DFT results

Crystal	Symmetry	Case	measured	Method	Remark	Result
Zn₃Ta₂O₈	Cmce, no. 64	-	Zn3Ta2O8 (C2/c): band gap 4.5 eV (powder, UV-Vis diffuse reflectance)	GGA-PBEsol	-	theoretical band gap 3.4 eV
LiKPdH₂	I4mm, no. 107	-	-	MGGAC	-	electronic density of states near the Fermi level (within about 0.2 eV) 0.050 states/eV per atom
KTlGeCl₅Br	Imm2, no. 44	-	-	HSE	-	theoretical direct gap Eg,dir 2.817 eV
AgBa₂ReO₆	Fm-3m, no. 225	-	-	GGA-PBEsol	without LO-TO splitting	ω_max(Γ) 813 cm⁻¹
Mg3TiRh4	R-3m	-	-	rMS-RPBEl	-	theoretical band gap 0.0 eV
Ga₂O₃	R3m, no. 160	-	Ga2O3 (C2/m): Debye temperature 738 K	r²SCAN	-	shear sound speed (polycrystalline) 3.711 km/s; Debye temperature from elastic constants 569.7 K
ZnSe	P3m1, no. 156	in the ZnS lattice	unstrained ZnSe (F-43m): band gap 2.6 eV (300 K)	HSE	-	theoretical direct gap Eg,dir 3.052 eV
HfZrIn	P4/nmm	-1.2% biaxial strain in the (110) plane	-	GGA-PBEsol	-	softest optical mode frequency at q = 0 (negative if unstable) 68.92 cm⁻¹
ZnAlSbTe	R3m	-	-	GGA-PBEsol	-	Debye temperature from elastic constants 250.4 K
ordered Zn₀.₂₅Cd₀.₇₅S₀.₇₅Se₀.₂₅	P3m1, no. 156	at 1 gigapascals	-	r2SCAN+D4	doubtful	total (electronic + ionic) dielectric constant 9
PdNiBi	P-62m, no. 189	-	-	GGA-PBEsol	-	softest optical mode frequency at q = 0 (negative if unstable) 24.91 cm⁻¹
BiSbAlS4Br	Cm	-	-	rVV10	-	theoretical direct gap Eg,dir 1.530 eV